We ran DFT (LDA) on Li2MnGeSe4 [I-42m, tetragonal] and found that its net moment is 0.62 μB per atom.

When Na2UBr6 [Fm-3m, cubic] is calculated with TM, the net moment is 0.22 μB per atom.

We ran BLYP+SOC on CrPt6Sn [P4/mmm] (on the lattice of CrRh6Sn) and found that its net moment is 0.34 μB per atom.

When MnCoGa [I4mm, tetragonal] is calculated with DFT (r2SCAN), the net moment is 1.67 μB per atom.

When potassium manganese chloride (KMnCl3) [Pm-3m, cubic] (-1% biaxial strain in the (111) plane) is calculated with SCAN+rVV10, the net moment is 0.00 μB per atom.

We ran rMS-RPBEl on Fe2CoGe [F-43m] (+1% uniaxial strain along [001]) and found that its net moment is 1.26 μB per atom. As measured, unstrained Fe2CoGe (F-43m) has a saturation moment per atom of 1.25 μB (polycrystal, 5 K, SQUID magnetometry at 5 T).

When FeCo4Cu8 [C2/m, monoclinic] (at 8 GPa) is calculated with hybrid DFT (HSE06), the net moment is 0.87 μB per atom.

When BaAgCrTe3 [P21/m, monoclinic] (spins alternating (010) planes) is calculated with DFT (r2SCAN), the net moment is 0.00 μB per atom.